First-principles data

Crystal; Space group; System; Functional; Remark; Result; observed
HfNb₂WN₄; No. 25; (001) in-plane biaxial strain of +1.5%, no out-of-plane cell relaxation; PBEsol; -; "density of electronic states g(E) within roughly 0.2 eV on either side of the Fermi level 0.208 states/eV per atom; strain energy 11.07 meV per atom; mean biaxial stress (tension positive) 11.21 GPa"; -
rock-salt VO; No. 225; -; AM05; "not the ground state; doubtful"; "density of electronic states g(E) within roughly 0.2 eV on either side of the Fermi level 1.159 states/eV per atom; average Fermi velocity 4.468 10⁵ m/s"; -
TiSeTe; -; two-dimensional crystal; LDA; -; density of electronic states g(E) within roughly 0.2 eV on either side of the Fermi level 0.423 states/eV per atom; -
RhHgPb₄; No. 97; [100] axis strained uniaxially by +1.5%; SCAN; -; density of electronic states g(E) within roughly 0.2 eV on either side of the Fermi level 0.555 states/eV per atom; -
MoMn3Ge4; R3; -; WC; -; "density of electronic states g(E) within roughly 0.2 eV on either side of the Fermi level 0.720 states/eV per atom; degree of spin polarisation around E_F 6.14 %; largest single-site spin moment (m_max) 2.014 μB"; -
TiVO₄; No. 119; F₂₂₂ starting geometry; WC; -; "density of electronic states g(E) within roughly 0.2 eV on either side of the Fermi level 0.546 states/eV per atom; degree of spin polarisation around E_F 93.44 %; largest single-site spin moment (m_max) 0.943 μB"; -
Mn3NiN; Pm-3m; +1.5% uniaxial strain along [001], other dimensions held; PBEsol; -; "density of electronic states g(E) within roughly 0.2 eV on either side of the Fermi level 0.968 states/eV per atom; degree of spin polarisation around E_F -2.50 %; largest single-site spin moment (m_max) 2.036 μB; strain energy 1.269 meV per atom; uniaxial normal stress (compression negative) 3.354 GPa"; -
MoCrC₂; No. 164; -; r2SCAN; -; "density of electronic states g(E) within roughly 0.2 eV on either side of the Fermi level 0.433 states/eV per atom; average Fermi velocity 3.009 10⁵ m/s"; -
C15 YAl₂; -; -; LDA; -; "density of electronic states g(E) within roughly 0.2 eV on either side of the Fermi level 0.591 states/eV per atom; Voigt–Reuss–Hill shear modulus 67.59 GPa; isotropic Young's modulus in the Voigt–Reuss–Hill (VRH) scheme 161.3 GPa; c11 191.2 GPa; c12 35.86 GPa; c44 61.58 GPa"; C11 = 171 GPa
NbMoN₂; No. 187; under an applied pressure of 20 GPa; WC; -; density of electronic states g(E) within roughly 0.2 eV on either side of the Fermi level 0.346 states/eV per atom; -
ordered W₀.₅Mo₀.₅N; No. 156; shear strain of +5.4% between the [11-20] and [1-100] directions; PBE; -; "density of electronic states g(E) within roughly 0.2 eV on either side of the Fermi level 0.363 states/eV per atom; strain energy 19.67 meV per atom; τ 11.13 GPa"; -
RuCoPdNi; No. 47; -; PBE; -; "density of electronic states g(E) within roughly 0.2 eV on either side of the Fermi level 1.308 states/eV per atom; average Fermi velocity 2.563 10⁵ m/s; degree of spin polarisation around E_F -17.36 %; largest single-site spin moment (m_max) 1.830 μB"; -
Zr2CN; P4/mmm; +2.4% biaxial strain in the (001) plane, other dimensions held; r2SCAN; -; "density of electronic states g(E) within roughly 0.2 eV on either side of the Fermi level 0.248 states/eV per atom; average Fermi velocity 8.246 10⁵ m/s"; -
Hf₂AuAl₃; No. 166; (11-20) in-plane biaxial strain of +2.4%, no out-of-plane cell relaxation; PBEsol; -; density of electronic states g(E) within roughly 0.2 eV on either side of the Fermi level 0.698 states/eV per atom; -
hcp Co; -; (0001)-plane biaxial strain: -2%; PBEsol; -; "density of electronic states g(E) within roughly 0.2 eV on either side of the Fermi level 0.875 states/eV per atom; degree of spin polarisation around E_F -61.95 %; largest single-site spin moment (m_max) 1.544 μB; mean biaxial stress (tension positive) -11.43 GPa"; unstrained Co (P63/mmc): ordered moment = 1.71 μB (powder, for Co)
AuAg₃In₂; No. 187; (0001)-plane biaxial strain: +3.6%; PBEsol; -; "density of electronic states g(E) within roughly 0.2 eV on either side of the Fermi level 0.227 states/eV per atom; strain energy 29.40 meV per atom; mean biaxial stress (tension positive) 6.675 GPa"; -